[r²SCAN] eulytite (Bi4O12Si3): calculated least direct gap = 4.63 eV [experimental value: optical gap 4.35 eV (single crystal, transmission cut-off wavelength)]
[G0W0@PBE] Bi4GeTe7 (P-3m1), based on the r²SCAN-rVV10 crystal structure: calculated band gap = 0.89 eV [experimental value: band gap 0.22 eV (0 K, intrinsic conductivity against temperature)]
[r²SCANh] A15 Nb3Pb (Pm-3n): formation energy = -0.02 eV/atom [experimental value: formation enthalpy -41.6 kJ/mol (high-temperature direct synthesis calorimetry)]
[rev-vdW-DF2] zinc-blende CdSe (F-43m): isotropic shear modulus = 14.0 GPa, isotropic Young's modulus = 38.3 GPa, isotropic Poisson's ratio = 0.367, elastic constant C11 = 58.4 GPa, elastic constant C12 = 42.8 GPa, elastic constant C13 = 42.8 GPa [experimental value: CdSe (F-43m): Young's modulus 53 GPa (film, on GaSb (211)B substrate, nanoindentation); CdSe (P63mc): shear modulus 15.29 GPa (polycrystal, 295 K, from pulse-echo speeds of sound), Poisson's ratio 0.37]
[revPBE] B3Cr5 (I4/mcm): spin moment of Cr = 0.00 μB
[HSE06+D3] Ba5Ta4O15 (P-3m1): lattice constant a = 5.740 Å, lattice constant c = 11.707 Å [experimental value: a = 5.789, c = 11.82 Å (298 K, powder X-ray diffraction)]
[HSE06 with spin-orbit coupling] IIn (Cmcm), based on the r²SCAN-rVV10 crystal structure: calculated least direct gap = 1.53 eV
[HSE06+D3] danburite (B2CaO8Si2): lattice constant a = 7.978 Å, lattice constant b = 7.692 Å, lattice constant c = 8.722 Å [experimental value: a = 8.037, b = 7.722, c = 8.757 Å (298 K, diffraction, on the paper's own axes)]
[PBE+D3] Cu3Au-type Pt3Sc: magnetic moment = 0.00 μB/atom
[optB88-vdW] cubic Laves phase Al2Ce: elastic constant C33 = 143 GPa, elastic constant C44 = 38.2 GPa, elastic constant C66 = 38.2 GPa
[vdW-DF3-opt2] D023 ZrAl3 (I4/mmm): formation energy = -0.50 eV/atom [experimental value: formation enthalpy -196 kJ/mol (Knudsen effusion)]
[GGA-PBE] C54-Si2Ti: volume = 14.2 Å³/atom [experimental value: volume 14.14 Å³/atom (diffraction)]